Calculated properties

HSE06 predicts that cubic rubidium nickel fluoride Rb2NiF6 (space group Fm-3m) has a calculated E_gap of 4.44 eV.

HSE12 predicts that YSc2InN (space group P4/mmm) has a calculated E_gap of 0.00 eV.

LDA gives TiSiC2 (space group R3m) (-1% biaxial strain in the (0001) plane) a calculated E_gap of 0.98 eV.

HSE06 predicts that tetragonal strontium carbide SrC2 (space group P4_2/mnm) has a calculated E_gap of 3.14 eV.

HSE06+D3(BJ) predicts that rhombohedral Al2NP (space group R3m) ((0001)-plane biaxial strain: -2.4%) (remark: doubtful: the cell isn't fully relaxed) has a calculated E_gap of 0.00 eV.

DD-RSH-CAM gives triclinic PtS3Se3Sn2 (space group P1) a calculated E_gap of 1.87 eV.

evGW0@PBEsol gives trigonal Bi4GeTe7 (space group P-3m1) (-2.4% [11-20] uniaxial strain) a calculated E_gap of 0.78 eV. When unstrained Bi4GeTe7 (layered, alternating Bi2Te3 quintuple and GeBi2Te4 septuple layers, PbBi4Te7 type, P-3m1) is measured, the band gap is 0.17 eV (single crystal, 23 K, ARPES).

optB88-vdW predicts that orthorhombic CsF5RbSb (space group Amm2) ((100)-plane biaxial strain: -1.6%) has a calculated E_gap of 4.85 eV.